Zr4CuHg (P4/mmm), (101) surface, 12.4 Å film | PBE | surface energy 1.7 J/m2
AlInB2P4 (R3m), neutral vacant Al site, vs. pure elements, 32 atoms/cell | r2SCAN | formation energy 3.2 eV
Pd-Au compound PdAu (R-3m) | PBE (remark: doubtful) | density of states within about 0.4 eV of the Fermi level 0.662 states/eV per atom
NaAgSc2Te2Se2 (P4/mmm) | PET-MAD-S 1.6 (machine-learned potential) | elastic constant C44 24.03 GPa | highest zone-centre vibration of the computed cell 264.3 cm⁻¹ | energy of mixing from NaAgSc2Te4 and NaAgSc2Se4 in the P4/mmm structure 27.06 meV/atom | Poisson's ratio (Hill average) 0.287 | longitudinal speed of sound in a polycrystal 4.482 km/s | transverse speed of sound in a polycrystal 2.448 km/s
WTaCN (Pmm2), substitutional O impurity at the N site, ε_biaxial = -2%, strain plane (001) in the ordered-cell basis, O doping level 25% | PBE | density of states within about 0.4 eV of the Fermi level 0.124 states/eV per atom
Ni2GeSi (P21/m) | PBE (remark: doubtful: it includes the strain energy of another functional's geometry) | formation energy -0.4 eV/atom
hafnium zirconium oxide HfZr3O8 (P-4m2) | LDA+U | volume 11 Å³/atom
antifluorite K2O, substitutional N impurity at the O site, site fraction 1/8 | r2SCAN | net spin moment of the cell 1.002 μB
In4AlSb5 (Imm2) | PET-MAD-S 1.6+D3(BJ) (machine-learned potential) | volume 33 Å³/atom
3R-TaSe2 (R3m), 2D form, 4 monolayers | r²SCAN+rVV10 | density of states within about 0.2 eV of the Fermi level 0.747 states/eV per atom
rock-salt LaTe (Fm-3m), (110) surface, 11.3 Å film | r2SCAN | work function 2.7 eV
scandium oxide Sc2O3 (R-3c), (0001)-oriented surface, d_slab = 9.4 Å | PBEsol | theoretical smallest direct gap 4.186 eV; vs measured: bulk Sc2O3 (cubic, Ia-3): band gap = 6.0 eV
zirconium tantalum carbide Zr3TaC4 (R-3m), neutral interstitial H, vs. pure elements, 32 atoms/cell | SCAN (remark: doubtful: it includes the strain energy of another functional's geometry) | formation energy 0.9 eV
bismuth iron aluminum oxide BiFe2AlO6 (R3), neutral Fe self-interstitial, vs. pure elements, 40 atoms/cell | PBE | formation energy 1.3 eV
BiSrSbO6 (P312) | WC | bulk modulus 89 GPa
CuAl3 (P4/mmm) | SevenNet-0 (machine-learned potential) | volume 15 Å³/atom
cerium iron silicide CeFe2Si2 (I4/mmm), (101)-oriented surface, d_slab = 3.6 Å | LDA (remark: doubtful) | density of states within about 0.2 eV of the Fermi level 1.174 states/eV per atom
mercury titanium nitride HgTiN2 (P3m1), (11-20)-oriented surface, d_slab = 6.9 Å | LDA (remark: doubtful: it includes the strain energy of another functional's geometry) | surface energy 1.2 J/m2
ZnMgCd4PtPd (Fmm2) | r2SCAN | theoretical band gap 0.0 eV
Co6PdPtSi8 (R3) | GFN1-xTB (tight binding) | elastic constant C44 59.76 GPa | highest zone-centre vibration of the computed cell 385.4 cm⁻¹ | energy of mixing from Co3PdSi4 and Co3PtSi4 in the R3 structure -1.155 meV/atom | Poisson's ratio (Hill average) 0.347 | longitudinal speed of sound in a polycrystal 5.580 km/s | transverse speed of sound in a polycrystal 2.701 km/s
Ti2NO(11-20) (R-3m), d_slab = 9.0 Å | LDA | theoretical band gap 0.0 eV
Co-Pd compound Co6Pd (C2/m), (100)-oriented surface, d_slab = 3.9 Å | PBEsol | surface energy 3.0 J/m2
NbW2CN2 (C2) | PBE | density of states within about 0.2 eV of the Fermi level 0.301 states/eV per atom
titanium oxide Ti3O5, (001) thin film, ~10 Å thick, outermost Ti replaced by V | r2SCAN | theoretical band gap 0.0 eV
Ti-Al compound TiAl (C2/m) | PBE | density of states within about 0.4 eV of the Fermi level 0.674 states/eV per atom
wurtzite HgTe (P63mc), (10-10) surface, 8.0 Å film | r²SCAN+D4 (remark: doubtful: it includes the strain energy of another functional's geometry) | surface energy 0.2 J/m2
GaAlN2, (110) film, about 10 Å thick ({100} on the underlying cubic axes), with Y for the outermost Al | PBEsol | electron affinity 4.4 eV
yttrium niobium oxide YNbO4 (P2/c) | PBEsol | theoretical band gap 3.4 eV; vs measured: YNbO4 (monoclinic fergusonite, C2/c): band gap = 4.55 eV (powder, UV-vis diffuse reflectance)
tantalum niobium carbide Ta2NbC3 (P-62m) | optB88-vdW | density of states within about 0.2 eV of the Fermi level 0.593 states/eV per atom
MgZnTe2 (R3m), (11-20) surface, 4.4 Å film | r2SCAN | electron affinity 2.8 eV
hafnium tungsten aluminum carbide Hf3WAl2C2 (P3m1), neutral vacant Hf site (site 2 of 3), simulation box of 32 atoms | r2SCAN | mean outward shift of the defect site's first shell of neighbours 0.094 Å | largest shift of a host atom 0.094 Å
tin tungsten telluride SnWTe4 (P-6m2), substitutional Bi impurity at the Sn site, site fraction 1/4 | rev-vdW-DF2 | density of states within about 0.4 eV of the Fermi level 0.403 states/eV per atom